Calculated properties

Ge-IV by rSCAN => density of states within about 0.2 eV of the Fermi level 0.153 states/eV per atom
monoclinic Pt6STe5(010) surface (Cm, #8), slab thickness = 11.7 Å by DFT-PBEsol => mean distance to the nearest neighbour 2.470 Å, distance between the film's outermost nuclei 11.11 Å, shortest distance between two atoms 2.288 Å
monoclinic LaYNb2O8 (C2, #5), neutral interstitial Li, 24-atom host supercell by DFT-PBEsol (remark: doubtful) => net spin moment of the cell 0.001 μB, largest spin moment on one atom 0.002 μB
ScGaAl2N4 (P3m1), neutral N vacancy (next to 3 Ga and 1 Sc), 32-atom cell by DFT-PBEsol (remark: doubtful) => net spin moment of the cell 0.119 μB, largest spin moment on one atom 0.015 μB
hexagonal ordered W0.5Mo0.5Se2 (P-6m2, #187), neutral vacant Mo site, pure-element reservoirs, 24-atom supercell by SevenNet-0+D3(BJ) (machine-learned potential) => defect formation energy 3.70 eV
tetragonal Ca2Pb3Sn3 (P-4m2, #115) by DFT (LDA) => density of states within about 0.4 eV of the Fermi level 0.460 states/eV per atom
orthorhombic LiInSnO4 (Pmc2_1, #26), neutral vacant In site, 28-atom host supercell by DFT (LDA) => net spin moment of the cell 3 μB, largest spin moment on one atom 0.634 μB
B4N3P (Cm) by DFT-r2SCAN => mean electron mass 0.36 m_e
α-quartz GeO2(0001) surface, slab thickness = 9.6 Å by HSE06@PBE => computed band gap 5.30 eV; vs measured: bulk GeO2 (hexagonal, quartz type, P3121): band gap 6.6 eV
monoclinic PdNiGeSi (P2_1/m, #11) by DFT-PBEsol => computed band gap 0.00 eV
tetragonal SrPd2P2 (I4/mmm, #139) by DFT-PBEsol => volume 17.2 Å³/atom; vs measured: volume 17.48 Å³/atom (diffraction)
monoclinic NaSn2 (C2/m, #12) by DFT-PBE => density of states within about 0.4 eV of the Fermi level 0.181 states/eV per atom
orthorhombic Ti2CSi (Pmm2, #25), neutral vacant Ti site (12-fold site), biaxially strained by +0.8% in the (001) plane (ordered-cell indices), supercell of 32 atoms, chemical potentials of the pure elements by DFT-PBE (remark: doubtful: it includes the strain energy of another functional's geometry) => defect formation energy 2.25 eV
tetragonal ordered HfSi0.5Ge0.5O4 (P-4m2, #115) by MACE-MPA-0+D3(BJ) (machine-learned potential) => energy of mixing from HfSiO4 and HfGeO4 in the F-43m structure 2.014 meV/atom
rhombohedral ordered Sc0.5In0.5N (R-3m, #166) by DFT-PBEsol => static permittivity 42.6
monoclinic ordered Cd0.5Zn0.5Se0.75Te0.25(010) surface (Cm, #8), slab thickness = 6.3 Å by PBE0@PBE => computed band gap 3.35 eV
tetragonal HfO2 by DFT-PBEsol => energy of formation -3.52 eV/atom; vs measured: HfO2 (phase not stated): formation enthalpy -1140 kJ/mol (293 K)
B1 PbTe, Hg replacing Pb, on 1 of 16 sublattice sites by DFT-PBE (remark: doubtful) => substitution energy 1.03 eV
cubic ordered Cs0.25Rb0.75H (Pm-3m, #221) by DFT-PBEsol => static permittivity 9.8
cubic ordered InSb0.75As0.25 (P-43m, #215) by DFT-HSE06 (remark: doubtful: it includes the strain energy of another functional's geometry) => energy of mixing from InSb and InAs in the F-43m structure 18.35 meV/atom
tetragonal SnSi5 (I-4m2, #119), Sb replacing Sn, on 1 of 5 sublattice sites by DFT-PBEsol => lattice constant a 3.959 Å, mean distance from the doped site to its 4 nearest neighbours 2.574 Å, change in volume per atom -0.349 %
ThSi2-type BaGe2(110) surface, slab thickness = 5.0 Å by DFT-PBEsol => work function 2.82 eV
hexagonal La2O2S(10-11) surface (P-3m1, #164), slab thickness = 12.4 Å by DFT (LDA) (remark: doubtful: it includes the strain energy of another functional's geometry) => surface energy 0.76 J/m2
hexagonal AlCu (P-6m2, #187) by EAM (force field) => volume 12.8 Å³/atom; vs measured: AlCu (C2/m): volume 14.03 Å³/atom (diffraction)